Calculated properties

With r2SCAN+U, we obtain for NiMn3(PO4)4 (Pm) an atomic volume of 11 A^3/atom.
Calculations on CsCuInP6O18 (P-1) with DFT (r2SCAN) yield an atomic volume of 15 A^3/atom.
With DFT (r2SCAN), we obtain for Mn$_2$N (dimanganese nitride) (P4$_2$/mnm, no. 136) an atomic volume of 11 A^3/atom.
Calculations on NdMoO4Br (P-1) with DFT (r2SCAN) yield an atomic volume of 19 A^3/atom.
With r2SCAN+rVV10, we obtain for C14H12ClNO3 (P-1) an atomic volume of 10 A^3/atom.
Calculations on Ce1 Li3 S6 Zr2 (C2/m, no. 12) with DFT (r2SCAN) yield an atomic volume of 19 A^3/atom.
With DFT (r2SCAN), we obtain for Y3Sc4 (C2/m) an atomic volume of 29 A^3/atom.
Calculations on Ag1 F6 Na1 Pt1 (P$\bar{3}$1c, no. 163) with DFT (r2SCAN) yield an atomic volume of 15 A^3/atom.
With DFT (r2SCAN), we obtain for Cr2MnIrN (Pmm2) an atomic volume of 12 A^3/atom.
With DFT (r2SCAN), we obtain for Ga1 Ge4 Pd3 Y2 (P$\bar{4}$m2, no. 115) an atomic volume of 18 A^3/atom.
Calculations on Au5 Ga1 Sc6 (Cmmm, no. 65) with DFT (r2SCAN) yield an atomic volume of 19 A^3/atom.
Calculations on Mo2GaC (C2/m) with DFT (r2SCAN) yield an atomic volume of 13 A^3/atom.
Calculations on Ag1 Ge2 Te4 (P$\bar{4}$2m, no. 111) with r2SCAN+rVV10 yield an atomic volume of 32 A^3/atom.
Calculations on In1 Li1 Pd1 Sc1 (F$\bar{4}$3m, no. 216) with DFT (r2SCAN) yield an atomic volume of 17 A^3/atom.
Calculations on SrSiO$_3$ (strontium metasilicate) (Pna2$_1$, no. 33) with DFT (r2SCAN) yield an atomic volume of 17 A^3/atom. In experiments on SrSiO3 (C2/c), the volume is 14.92 Å³/atom (293 K, diffraction).
Calculations on Cu1 O7 S2 (P$\bar{1}$, no. 2) with DFT (r2SCAN) yield an atomic volume of 14 A^3/atom.
With DFT (r2SCAN), we obtain for Au1 Cu1 F5 (P$\bar{1}$, no. 2) an atomic volume of 14 A^3/atom. In experiments on it, the volume is 13.74 Å³/atom (diffraction).
Calculations on Ga1 Mg3 Zn8 (R3m, no. 160) with DFT (r2SCAN) yield an atomic volume of 16 A^3/atom.
Calculations on CsLiWO$_4$ (cesium lithium tungstate) (Cc, no. 9) with DFT (r2SCAN) yield an atomic volume of 21 A^3/atom.
With DFT (r2SCAN), we obtain for As4 Hf2 Ni1 Pd3 Zr1 (Pm, no. 6) an atomic volume of 17 A^3/atom.
With DFT (r2SCAN), we obtain for Y2ScP3 (P-3m1) an atomic volume of 22 A^3/atom.
With DFT (r2SCAN), we obtain for Au2 Fe1 Pd3 (Cmmm, no. 65) an atomic volume of 15 A^3/atom.
Calculations on C3 Os1 Sc3 (Cmcm, no. 63) with DFT (r2SCAN) yield an atomic volume of 14 A^3/atom.
Calculations on Ag3 Ca1 O13 P3 (P2$_1$/m, no. 11) with DFT (r2SCAN) yield an atomic volume of 13 A^3/atom.